First-principles data

Task: estimate the HSE06+D3 result for MgNb<sub>2</sub>O<sub>6</sub> in Pbcn, orthorhombic (remark: of the electrons alone, at long wavelengths).
Answer: optical index n 2.07 and birefringence magnitude 0.170

Task: estimate the MS2 result for MoI<sub>2</sub> in Cmce, orthorhombic.
Answer: ΔH<sub>f</sub> -0.40 eV/atom
In experiments on MoI2 (Cmce), the formation enthalpy is -105 kJ/mol, or -0.363 eV/atom.

Q: What does r2SCAN give for spinel ZnGa<sub>2</sub>O<sub>4</sub> (at the r2SCAN+D4 geometry) (remark: of the electrons alone, at long wavelengths)?
A: The optical index n is 1.96 and the birefringence magnitude is 0.000.
Experimentally, ZnGa2O4 (Fd-3m) has a refractive index of 2.074 (spinel, single crystal, at 300 nm, ellipsometry).

Q: What does PET-OMATPES (a learned potential that was trained on r2SCAN), at its own relaxed structure and not DFT's give for Mn3B4 in Immm?
A: The ΔH<sub>f</sub> is -0.43 eV/atom.
Experimentally, it has a formation enthalpy of -236.4 kJ/mol (orthorhombic, 298 K).

Task: estimate the PBE result for Li(H<sub>2</sub>SeO<sub>3</sub>)(HSeO<sub>3</sub>) in Pc, monoclinic.
Answer: mean atomic volume 11.9 A^3/atom
In experiments on Li(H2SeO3)(HSeO3) (Pc), the volume is 10.82 Å³/atom (diffraction).

Q: What does LAK give for chalcopyrite AgGaS<sub>2</sub> in I-42d, tetragonal?
A: The G (polycrystalline average) is 23.1 GPa, the polycrystalline elastic modulus E is 61.7 GPa, the polycrystalline Poisson's ratio ν is 0.339, the C<sub>11</sub> is 89.6 GPa, the C<sub>12</sub> is 52.3 GPa and the C<sub>13</sub> is 54.8 GPa.
In the lab, AgGaS2 (I-42d) shows a shear modulus of 19 GPa, a Young's modulus of 52 GPa, a Poisson's ratio of 0.37, a C11 of 87.9 GPa (tetragonal, single crystal, 298 K), a C12 of 56 GPa (average of published measurements) and a C13 of 59.2 GPa (chalcopyrite, Brillouin scattering).

Task: estimate the rev-vdW-DF2 result for sphene (CaTiSiO<sub>5</sub>) in C2/c, monoclinic.
Answer: compression modulus 128 GPa
Experimentally, CaTiSiO5 (C2/c) has a bulk modulus of 131.4 GPa (titanite structure, A2/a, isothermal, high-pressure phase, fit to data above 3.6 GPa, K' fixed at 4, high-pressure X-ray diffraction).

Task: estimate the optB88-vdW result for Ta<sub>2</sub>NiS<sub>5</sub> in Cmcm, orthorhombic.
Answer: mean atomic volume 19.9 A^3/atom

Q: What does PBEsol give for La<sub>4</sub>Cu<sub>6</sub>MnS<sub>10</sub> in P-1, triclinic?
A: The a-axis lattice constant is 6.473 Å, the lattice parameter b is 7.217 Å, the cell length c is 8.703 Å, the angle between the b and c axes is 83.32 °, the crystallographic angle β is 74.23 ° and the unit-cell parameter γ is 89.81 °.

Q: What does RPBE give for vacancy-ordered double perovskite Rb<sub>2</sub>SnBr<sub>6</sub>?
A: The ΔH<sub>f</sub> is -1.21 eV/atom.

Task: estimate the AM05 result for Fe<sub>2</sub>MnGa in Fm-3m, cubic.
Answer: mean atomic volume 11.0 A^3/atom

Q: What does PBE+D3 give for NaCl-type NaBr?
A: The zone-centre transverse optical phonon frequency is 146 cm⁻¹.
Experiment gives NaBr (Fm-3m) a zone-centre TO phonon of 134 cm⁻¹ (infrared reflectivity oscillator fit).

Task: estimate the r2SCAN result for CsCeCdSe<sub>3</sub> in Cmcm, orthorhombic.
Answer: a-axis lattice constant 4.427 Å, lattice parameter b 16.037 Å and cell length c 11.515 Å
Measurements on it find a = 4.388, b = 15.758, c = 11.424 Å (153 K, diffraction, on the paper's own axes).

Task: estimate the BEEF-vdW result for α-Sn in Fd-3m, cubic (remark: without LO-TO splitting).
Answer: top zone-centre optical mode 168 cm⁻¹
As measured, Sn (alpha-Sn, diamond structure, Fd-3m) has a highest zone-centre phonon of 197 cm⁻¹ (film, Raman spectroscopy).

Task: estimate the BEEF-vdW result for α-SrAl<sub>2</sub>O<sub>4</sub>.
Answer: mean atomic volume 14.3 A^3/atom
Experiment gives it a volume of 13.71 Å³/atom (diffraction).

Q: What does revPBE+D3 give for KSb in P21/c?
A: The ΔH<sub>f</sub> is -0.40 eV/atom.
As measured, it has a formation enthalpy of -82.42 kJ/mol (298.15 K, National Bureau of Standards selected value).

Task: estimate the r2SCANh result for Ru<sub>2</sub>TiGe in Fm-3m, cubic.
Answer: calculated E<sub>gap</sub> 0.61 eV

Task: estimate the revPBE result for diamond (C).
Answer: high-frequency dielectric constant 5.89
Experiment gives it an electronic permittivity of 5.5 (diamond, 300 K).

Q: What does r2SCANh give for C15 ZrZn<sub>2</sub>?
A: The a-axis lattice constant is 7.360 Å.
In the lab, ZrZn2 (Fd-3m) shows a = 7.41 Å (cubic).

Task: estimate the vdW-DF-cx result for 413 MAX phase AlTi<sub>4</sub>N<sub>3</sub>.
Answer: a-axis lattice constant 2.968 Å and cell length c 23.322 Å
In experiments on it, a = 2.988 Å (hexagonal).

Q: What does r2SCANh give for CrP4 in C2/c?
A: The calculated E<sub>gap</sub> is 0.00 eV.

Task: estimate the MS2 result for Sc<sub>5</sub>Ge<sub>3</sub> in P6<sub>3</sub>/mcm, hexagonal.
Answer: a-axis lattice constant 7.914 Å and cell length c 5.859 Å
In the lab, it shows a = 7.94, c = 5.88 Å (hexagonal).

Q: What does r2SCAN give for SrCrO4 in P21/c?
A: The mean atomic volume is 14.3 A^3/atom.
Measurements on it find a volume of 14.26 Å³/atom (diffraction).

Task: estimate the vdW-DF3-opt2 result for SrGa2S4 in Fddd.
Answer: ΔH<sub>f</sub> -1.24 eV/atom

Task: estimate the optB86b-vdW result for RbBO<sub>2</sub> in R-3c, rhombohedral.
Answer: ΔH<sub>f</sub> -2.40 eV/atom
In experiments on it, the formation enthalpy is -971 kJ/mol (298 K).

Task: estimate the HSE06 result for SrTa2O6 in Pnma.
Answer: calculated E<sub>gap</sub> 4.86 eV
In experiments on it, the band gap is 4.4 eV (orthorhombic).

Task: estimate the PBE result for cubic perovskite BaSnO<sub>3</sub>.
Answer: ΔH<sub>f</sub> -2.17 eV/atom

Task: estimate the G0W0@HSE06 result for rock-salt RbBr (after r2SCAN+rVV10 structural relaxation).
Answer: calculated minimum direct band gap 7.64 eV
In experiments on it, the band gap is 7.2 eV (rock salt, mostly low-temperature values).

Task: estimate the BLYP result for full-Heusler Co<sub>2</sub>TiGa.
Answer: mean atomic volume 12.9 A^3/atom
In the lab, it shows a volume of 12.50 Å³/atom (diffraction).

Task: estimate the PBE+D3 result for K3GdF6 in P21/c.
Answer: net magnetization 0.70 μB per atom

Task: estimate the RPBE result for ZrSiO4 in I41/amd.
Answer: calculated minimum direct band gap 4.68 eV

Q: What does revPBE+D3 give for Na3Li(SO4)2·6H2O in R3c?
A: The G (polycrystalline average) is 15.7 GPa, the polycrystalline elastic modulus E is 40.5 GPa, the polycrystalline Poisson's ratio ν is 0.285, the C<sub>11</sub> is 53.8 GPa, the C<sub>12</sub> is 20.9 GPa and the C<sub>13</sub> is 19.4 GPa.